First-principles data

Q: What does r²SCAN give for CrHf<sub>4</sub>N<sub>5</sub> (R-3m, #166)?
A: The ρ is 12.57 g/cc, the E<sub>compound</sub> − E<sub>competing</sub> phases is 62 meV/atom, the atomization energy per atom is 6.93 eV per atom and the total DOS at the Fermi energy is 0.28 per eV per atom.

Task: estimate the r²SCAN result for Hf2TcAl (Fm-3m).
Answer: formation energy -0.45 eV per atom

Task: estimate the r²SCAN+rVV10 result for ordered CdSe<sub>0.5</sub>S<sub>0.5</sub> (I-42d, #122).
Answer: pressure coefficient of the mean refractive index -4.11 10⁻³ per GPa, maximum stress-optic constant C 36.6 per TPa, maximum acousto-optic figure of merit M<sub>2</sub> for longitudinal waves 9.80 10⁻¹⁵ s³/kg and largest Brillouin scattering figure of merit n⁷p²/ρv 26.0 10⁻⁹ m² s/kg

Q: What does anisotropic Eliashberg theory in r²SCAN give for TaGe (P2<sub>1</sub>3, #198)?
A: The T<sub>c</sub> (anisotropic Eliashberg, r2SCAN) is 0.0 K.

Task: estimate the r²SCAN result for rock-salt CaS (Fm-3m).
Answer: average sound velocity v<sub>m</sub> 4.50 km/s, fastest elastic wave speed in any crystal direction 7.26 km/s, slowest speed of sound in any crystal direction 3.74 km/s, polycrystalline specific acoustic impedance ρv_L 17.6 MRayl and amorphous limit of the lattice thermal conductivity at 300 K from the Cahill model 0.89 W m-1 K-1

Task: estimate the strained cells' stresses (r²SCAN+rVV10) result for CdZnSeS (R3m, #160).
Answer: input longitudinal modulus for the AMSET calculation 93 GPa

Q: What does r²SCAN give for FeCo<sub>3</sub>Al<sub>2</sub> (P-3m1, #164)?
A: The site magnetic moment (max.) is 2.90 μB, the net magnetization is 0.88 T, the unsigned degree of spin polarisation at E<sub>F</sub> is 28 % and the min(E<sub>non</sub>-FM) − E<sub>FM</sub> is 59 meV per magnetic atom.

Task: estimate the r²SCAN+rVV10 result for ordered Mg<sub>0.5</sub>Hg<sub>0.5</sub>Te (P-4m2, #115).
Answer: formation energy -0.58 eV per atom

Task: estimate the HSE06, on the structure from r²SCAN+U, of the electrons alone, at long wavelengths result for Ba2Mn(OH)6 (P21/c).
Answer: refractive index anisotropy (Δn) 0.009 and optical refractive index 1.715

Task: estimate the HSE06+D3 result for LiInO2 (I41/amd).
Answer: theoretical energy gap 3.62 eV
Measurements on LiInO2 (I41/amd) find a band gap of 4.0 eV (tetragonal, powder, UV-vis diffuse reflectance).

Q: What does HSE06 give for Ag<sub>2</sub>InGaTe<sub>2</sub>Se<sub>2</sub> (C2, #5)?
A: The theoretical E<sub>g</sub>^dir is 1.15 eV.

Q: What does r²SCAN+rVV10, from the Fermi surface give for ScIn<sub>2</sub>Se<sub>4</sub> (R-3m, #166)?
A: The mean plasma energy ħω_p is 2.35 eV.

Q: What does r²SCAN+U give for Mn<sub>2</sub>O(BO<sub>3</sub>) (P2<sub>1</sub>/c, #14)?
A: The net magnetic moment μ is 0.00 Bohr magnetons per atom.

Q: What does r²SCAN+D4 give for the (0001) face of SbSiTe₃ (R3̄)?
A: The ionisation energy is 4.95 eV.

Q: What does Eliashberg theory (on r²SCAN's linear response, with PBEsol's spin-orbit correction) give for Ta<sub>4</sub>Nb<sub>4</sub>Ru (I4/mmm, #139)?
A: The superconducting coherence length in the clean limit is 55.9 nm, the r2SCAN λ⟨ω²⟩ with spin-orbit correction where applied is 249 meV² and the r2SCAN logarithmically averaged phonon energy ħω_log, with the spin-orbit coupling correction if any is 14.2 meV.

Task: estimate the r²SCAN result for CaRh<sub>2</sub>Ge<sub>2</sub> (I4/mmm, #139).
Answer: ρ 7.27 g/cc, E<sub>compound</sub> − E<sub>competing</sub> phases -108 meV/atom, atomization energy per atom 5.00 eV per atom and total DOS at the Fermi energy 0.28 per eV per atom

Task: estimate the r²SCAN+rVV10 result for Tb<sub>2</sub>SbN (P4/nmm, #129).
Answer: ρ 8.31 g/cc, E<sub>compound</sub> − E<sub>competing</sub> phases 57 meV/atom and total DOS at the Fermi energy 0.08 per eV per atom

Q: What does r²SCAN give for the (201) Zr<sub>2</sub>Ti<sub>2</sub>C<sub>3</sub> surface (C2/m, #12)?
A: The γ<sub>surf</sub> is 2.18 J/m^2.

Q: What does r²SCAN give for LuTiO<sub>3</sub>F (C2/m, #12) (spin polarization neglected)?
A: The theoretical energy gap is 3.94 eV.

Task: estimate the r²SCAN result for Sr<sub>2</sub>Mn<sub>2</sub>O<sub>5</sub> (Pbam, #55).
Answer: net magnetic moment μ 0.00 Bohr magnetons per atom

Task: estimate the r²SCAN result for ScAu<sub>2</sub> (I4/mmm, #139).
Answer: formation energy -0.87 eV per atom
In the lab, it shows a formation enthalpy of -250.2 kJ/mol, or -0.8644 eV/atom (high-temperature direct synthesis calorimetry).

Task: estimate the HSE06 result for GaS<sub>2</sub> (P-1, #2).
Answer: theoretical energy gap 2.15 eV

Q: What does LDA give for Nb<sub>3</sub>Se<sub>4</sub> (P6<sub>3</sub>/m, #176)?
A: The net magnetic moment μ is 0.00 Bohr magnetons per atom.

Task: estimate the r²SCAN result for ZrTa<sub>2</sub>N<sub>4</sub> (C2/m, #12).
Answer: B<sub>0</sub> 243 GPa